{"formula": "rhombohedral strontium hexafluorotitanate", "sg": "R-3, rhombohedral", "xc": "GGA-PBEsol", "static relative permittivity": 6.1}
{"formula": "cubic Na2LiSb", "sg": "F-43m, cubic", "xc": "GGA-PBEsol", "Δn (n_e − n_o)": 0.000}
{"formula": "rhombohedral KLuO2", "sg": "R3m, rhombohedral", "xc": "GGA-PBEsol", "remark": "without LO-TO splitting", "highest Γ-point phonon frequency [cm^-1]": 489}
{"formula": "tetragonal Ac2SeSBr2", "sg": "P-4m2, tetragonal", "case": "+1% biaxial strain in the (001) plane", "xc": "r2SCAN+D3(BJ)", "remark": "without LO-TO splitting", "highest Γ-point phonon frequency [cm^-1]": 215}
{"formula": "triclinic SeTe2", "sg": "P1, triclinic", "xc": "HSE06+D3", "length of lattice vector a [Å]": 4.521, "b [Å]": 7.101, "length of lattice vector c [Å]": 7.114, "volumetric mass density [g/cm³]": 5.684, "mean nearest-neighbour (NN) spacing [Å]": 2.617, "smallest first-neighbour distance of selenium [Å]": 2.579}
{"formula": "trigonal InCdVBr6", "sg": "P312, trigonal", "xc": "GGA-PBEsol", "remark": "without LO-TO splitting", "highest Γ-point phonon frequency [cm^-1]": 241}
{"formula": "trigonal NaCuCdS2", "sg": "P3m1, trigonal", "xc": "HSE06", "calculated E_g (direct) [eV]": 1.235}
{"formula": "trigonal Pd9Al2Sn", "sg": "P-3m1, trigonal", "xc": "GGA-PBEsol", "calculated E_g [eV]": 0.00}
{"formula": "monoclinic ordered Hf0.5Zr0.5V5", "sg": "C2/m, monoclinic", "case": "-0.8% biaxial strain in the (001) plane", "xc": "r²SCAN", "average volume per atom [A^3/atom]": 14.7}
{"formula": "monoclinic Au5Sn", "sg": "C2, monoclinic", "xc": "MACE-MPA-0 (machine-learned potential)", "average volume per atom [A^3/atom]": 19.0, "observed": "Au5Sn (R32): volume = 17.88 Å³/atom (diffraction)"}
{"formula": "rhombohedral CsLuO2", "sg": "R-3m, rhombohedral", "xc": "GGA-PBEsol", "electron band mass [m₀]": 0.43}
{"formula": "tetragonal CaPtZn2", "sg": "P4/mmm, tetragonal", "xc": "MACE-MPA-0 (machine-learned potential)", "lowest zone-center optical phonon frequency (negative if imaginary) [cm^-1]": -55.39}
{"formula": "VMoSi4", "sg": "C2/m", "xc": "PET-OMAD-S (machine-learned potential)", "E_f [eV atom⁻¹]": -0.57}
{"formula": "ZrCl4", "sg": "I-42m", "xc": "rVV10", "remark": "without LO-TO splitting", "highest Γ-point phonon frequency [cm^-1]": 391}
{"formula": "monoclinic Ca5AsP7", "sg": "Cm, monoclinic", "xc": "GGA-PBEsol", "E_f [eV atom⁻¹]": -0.93}
{"formula": "tetragonal Ba3Sc2Cu2O5S2", "sg": "I4/mmm, tetragonal", "case": "-2.25% uniaxial strain along [001]", "xc": "MACE-MPA-0 (machine-learned potential)", "average volume per atom [A^3/atom]": 16.8}